DFT results

Measurements on unstrained TiRh3 (Pm-3m) find a volume of 13.96 Å³/atom (diffraction). L12 TiRh3 (-3% uniaxial strain along [111]) was studied in BLYP, where its volume equals 14.7 Å3/atom.
Within rVV10, Ga5Al3TeSe7 in P3m1, no. 156 (-0.75% biaxial strain in the (0001) plane) is found to have a volume of 26.1 Å3/atom.